DFT results

- Ti2InN [R3m, No. 160], (11-20)-oriented surface, 9.1 Å film: HSE06 (remark: doubtful: it includes the strain energy of another functional's geometry) surface energy 1.82 J/m²
- La2Pt3Zn2 [P21/m, No. 11], Li on the Zn site (LiZn), 1 in 8: r²SCAN lattice constant a 4.132 Å, lattice constant b 7.473 Å, lattice constant c 9.734 Å, mean distance from the doped site to its 10 nearest neighbours 2.909 Å, change in volume per atom -0.110 %
- Ni2SiO4 spinel: LDA+U largest spin moment on one atom 1.718 μB [observed: Ni2SiO4 (Pnma): ordered moment = 2.03 μB (for Ni, 2 K, neutron powder diffraction)]
- Zr2AuAl2 [P4/mbm, No. 127]: N12 density of states within about 0.4 eV of the Fermi level 0.443 states/eV per atom
- BiCoO3 [Pnma, No. 62]: HSE06 theoretical band gap 1.64 eV [observed: BiCoO3 (tetragonal perovskite, P4mm): band gap = 1.7 eV (powder, soft X-ray emission and absorption)]
- MnPt3Sb8 [R-3, No. 148], (0001)-oriented surface, 3.7 Å film: HSE06 (remark: not the ground state) work function 4.37 eV
- RbNa2AsO4 [I222]: r²SCAN volume 15.6 Å³ per atom
- Ti3Co2Si3 [Cmcm, No. 63]: HSE06 volume 13.2 Å³ per atom
- Ag5Al [P4/mmm], neutral Ag vacancy (site 3 of 3), 24-atom cell: r²SCAN density of states within about 0.4 eV of the Fermi level 0.288 states/eV per atom
- HgZn5S4Se2 [P3m1, No. 156], P on the S site (PS) (site 1 of 4), 1 in 16: HSE06 theoretical gap between filled and empty levels 0.000 eV
- Ti2VMo5 [I4/mmm, No. 139], Nb on the vanadium site (Nb_V), 1 in 4: PBEsol density of states within about 0.4 eV of the Fermi level 0.995 states/eV per atom
- MnRuIr4 [P2/m, No. 10]: TASK density of states within about 0.4 eV of the Fermi level 0.776 states/eV per atom, spin polarisation near the Fermi level 21.30 %, largest spin moment on one atom 3.680 μB